Simulation summary

1. BiOSe in No. 139: r²SCAN+D4 calculated min. direct gap 0.866 eV
2. Ag₄PdY in No. 216: MACE-MPA-0 (machine-learned potential) bulk modulus 93 GPa
3. Ba₃O₉SrTa₂ in No. 164: r²SCAN+D3(BJ)-ATM formation energy from the elements -3.31 eV/atom
4. Ge₂Mo₃SiTa₃ in No. 189: HSE electronic DOS in a window of about ±0.2 eV centered on the Fermi energy 0.243 states/eV per atom
5. MgCd3O4 in I4/mmm: GGA-PBEsol volume per atom 12.3 Å³/atom
6. AlGa₃O₄ in No. 1: GGA-PBEsol (remark: doubtful) hole effective mass m_h* harmonically averaged over directions 0.737 m₀
7. Y2CuO2 in I4/mmm, on the lattice of Y2AuO2: GGA-PBEsol calculated E_gap 0.00 eV
8. CdS₅Zn₄ in No. 160: HSE calculated min. direct gap 2.699 eV; vs experiment: CdS5Zn4 (alloy, F-43m): band gap = 3.25 eV (film, 190 nm, optical absorption)
9. C₂NO₃Y₆ in No. 12: r²SCAN electronic DOS in a window of about ±0.4 eV centered on the Fermi energy 0.135 states/eV per atom
10. O₄SnZr in No. 19: MACE-MPA-0 (machine-learned potential) volume per atom 11.6 Å³/atom
11. β-cristobalite SiO2 in I-42d: HSE a-axis lattice constant 5.035 Å, c-axis length 7.336 Å, crystallographic density D_x 2.146 g/cm3, mean distance to the closest neighbouring atom 1.609 Å; vs experiment: a = 5.07, c = 7.17 Å (β-cristobalite); SiO2 (amorphous, fused quartz fiber): density = 2.2 g/cm³
12. CsRbPb2I6 in Pmn21: HSE (remark: doubtful: it includes the strain energy of another functional's geometry) ΔH_mix relative to CsPbI₃ (Pnma) and RbPbI₃ (Pnma) -0.279 meV per atom